Simulation summary

hcp Co, at 5 GPa; DFT-PBEsol; mean atomic volume: 10.2 Å3/atom [lab value: Co (P63/mmc) at ambient pressure: volume = 11.07 Å³/atom (diffraction)]
delta-TiN, at 9 GPa; MEAM (force field); mean atomic volume: 9.2 Å3/atom [lab value: TiN (Fm-3m) at ambient pressure: volume = 9.51 Å³/atom (diffraction)]
ordered GaAs₀.₅Sb₀.₅ in P4̄m2; DFT-PBEsol; mean atomic volume: 20.7 Å3/atom
ZrSF₂ in P4/mmm; r²SCAN+SOC; mean atomic volume: 21.3 Å3/atom